Formula; Space group; System; experiment; Theory; Remark; Result
Ni2IrPtCu2Al2; P-4m2, #115; -; -; LDA; -; electronic DOS in a window of about ±0.2 eV centered on the Fermi energy 0.565 states/eV per atom
Ca2Al3Ga5; Amm2; +1% biaxial strain in the (010) plane; -; PBEsol; -; "electronic DOS in a window of about ±0.2 eV centered on the Fermi energy 0.229 states/eV per atom; elastic strain energy 1.376 meV atom⁻¹; mean in-plane stress σ∥ (positive = tensile) 1.141 GPa"
NbW4Cr5; P4/mmm, #123; -; -; r2SCAN; -; "electronic DOS in a window of about ±0.2 eV centered on the Fermi energy 0.605 states/eV per atom; isotropic shear modulus μ (Hill approximation) 125.7 GPa; Hill Young's modulus EH 327.9 GPa; C11 517.3 GPa; C12 160.4 GPa; C13 162.9 GPa"
TiPdAu6; C2/m; -; -; HSE06; -; electronic DOS in a window of about ±0.2 eV centered on the Fermi energy 0.373 states/eV per atom
LaPtSn; F-43m, #216; -; -; r²SCAN+SOC; -; electronic DOS in a window of about ±0.2 eV centered on the Fermi energy 1.730 states/eV per atom
Mg4ZrAg5; P4/mmm, #123; -; -; HSE06; -; electronic DOS in a window of about ±0.2 eV centered on the Fermi energy 0.343 states/eV per atom
BaLi2Ga; R-3m; -; -; HSE06; -; "electronic DOS in a window of about ±0.2 eV centered on the Fermi energy 0.571 states/eV per atom; average vF 4.774 10⁵ m/s"
InB4P3N2; R3m; -; -; r²SCAN+rVV10; -; electronic DOS in a window of about ±0.2 eV centered on the Fermi energy 0.121 states/eV per atom
HfV2C2; Immm, #71; -; -; LDA; -; electronic DOS in a window of about ±0.2 eV centered on the Fermi energy 0.351 states/eV per atom
Zr3In2Ga; P4/mmm, #123; -0.75% strain applied along the [100] axis; -; optB86b-vdW; -; electronic DOS in a window of about ±0.2 eV centered on the Fermi energy 0.733 states/eV per atom
Sc3S4; C2/m; -1.5% biaxial strain in the (010) plane; -; TM; -; electronic DOS in a window of about ±0.2 eV centered on the Fermi energy 0.294 states/eV per atom
BaNiO3; Pm-3m; -; -; HSE06; -; "electronic DOS in a window of about ±0.2 eV centered on the Fermi energy 0.322 states/eV per atom; highest spin moment of any atom 1.230 μ_B"
WPd4; I4/m; -; -; r²SCAN+rVV10; doubtful: the average over energy may be far from the value at the Fermi level itself, and can even change the other way; electronic DOS in a window of about ±0.2 eV centered on the Fermi energy 0.698 states/eV per atom
Cu6GaSb; Pmm2, #25; -; -; PBEsol; -; electronic DOS in a window of about ±0.2 eV centered on the Fermi energy 0.269 states/eV per atom
As4Te3; R-3m, #166; -; -; HSE06+D3(BJ); -; electronic DOS in a window of about ±0.2 eV centered on the Fermi energy 0.064 states/eV per atom
WV2CrN4; Cmmm, #65; -; -; HSE06; doubtful: the average over energy may be far from the value at the Fermi level itself, and can even change the other way; "electronic DOS in a window of about ±0.2 eV centered on the Fermi energy 0.138 states/eV per atom; spin polarization around the Fermi energy -14.92 %"
TaRu; P4/mmm; +0.5% biaxial strain in the (100) plane; -; HSE06; -; "electronic DOS in a window of about ±0.2 eV centered on the Fermi energy 0.633 states/eV per atom; average vF 7.256 10⁵ m/s"
PtNi3Ge2; P4mm, #99; -; -; mBEEF; -; electronic DOS in a window of about ±0.2 eV centered on the Fermi energy 0.226 states/eV per atom
α-MoB2; P6/mmm, #191; -; -; optB88-vdW; -; "electronic DOS in a window of about ±0.2 eV centered on the Fermi energy 0.522 states/eV per atom; average vF 6.171 10⁵ m/s"
Tl2BaPtO4; I-4m2, #119; -; -; OFR2; doubtful: a missing or small moment may come from starting with too little spin, or none; electronic DOS in a window of about ±0.2 eV centered on the Fermi energy 1.187 states/eV per atom
Ta2FeCu; P4/mmm; -; -; HSE06; -; "electronic DOS in a window of about ±0.2 eV centered on the Fermi energy 0.667 states/eV per atom; spin polarization around the Fermi energy 18.87 %; highest spin moment of any atom 2.332 μ_B"
WPt5; P4/mmm, #123; under an applied pressure of 20 GPa; -; r2SCAN; -; electronic DOS in a window of about ±0.2 eV centered on the Fermi energy 1.047 states/eV per atom
Nb2GaC; R-3m, #166; -; -; LDA; -; "electronic DOS in a window of about ±0.2 eV centered on the Fermi energy 0.448 states/eV per atom; average vF 4.766 10⁵ m/s"
WRu4; I4/m, #87; -; -; r2SCAN; -; electronic DOS in a window of about ±0.2 eV centered on the Fermi energy 0.969 states/eV per atom
Au2CuIn; P4/mmm, #123; -; -; HSE06; -; "electronic DOS in a window of about ±0.2 eV centered on the Fermi energy 0.229 states/eV per atom; average vF 13.60 10⁵ m/s"
LaPtGeSi; Cmcm; -; -; r²SCAN+SOC; -; electronic DOS in a window of about ±0.2 eV centered on the Fermi energy 0.327 states/eV per atom
MnCo7; Fm-3m, #225; +0.5% (110) biaxial strain; -; PBEsol; -; "electronic DOS in a window of about ±0.2 eV centered on the Fermi energy 1.380 states/eV per atom; spin polarization around the Fermi energy -30.10 %; highest spin moment of any atom 2.209 μ_B; elastic strain energy 0.569 meV atom⁻¹; mean in-plane stress σ∥ (positive = tensile) 1.840 GPa"
RuPd3Ge2Si2; P4mm, #99; -0.75% (001) biaxial strain; -; r2SCAN; -; "electronic DOS in a window of about ±0.2 eV centered on the Fermi energy 0.178 states/eV per atom; spin polarization around the Fermi energy 18.39 %; highest spin moment of any atom 0.591 μ_B; elastic strain energy 1.188 meV atom⁻¹; mean in-plane stress σ∥ (positive = tensile) -1.738 GPa"
Nb5Te4; I4/m, #87; under biaxial strain of +1% in the (001) plane, other dimensions fixed; -; SOGGA11; -; electronic DOS in a window of about ±0.2 eV centered on the Fermi energy 0.629 states/eV per atom
Ba2NdRuO6; Fm-3m, #225; -; Ba2NdRuO6 (P21/c): ordered moment = 2.3 μB (powder, for Nd, 7 K, neutron diffraction); r2SCAN; doubtful: the cell isn't fully relaxed; "electronic DOS in a window of about ±0.2 eV centered on the Fermi energy 0.759 states/eV per atom; spin polarization around the Fermi energy 64.23 %; highest spin moment of any atom 2.601 μ_B"
ScPtAuCu; Pmmm; +2.25% biaxial strain in the (001) plane, other dimensions held; -; MS1; -; "electronic DOS in a window of about ±0.2 eV centered on the Fermi energy 0.486 states/eV per atom; average vF 5.108 10⁵ m/s; elastic strain energy 14.59 meV atom⁻¹; mean in-plane stress σ∥ (positive = tensile) 7.465 GPa"
Ba3RuO5; Immm; -; -; PBEsol; -; "electronic DOS in a window of about ±0.2 eV centered on the Fermi energy 0.395 states/eV per atom; spin polarization around the Fermi energy -33.23 %; highest spin moment of any atom 0.399 μ_B"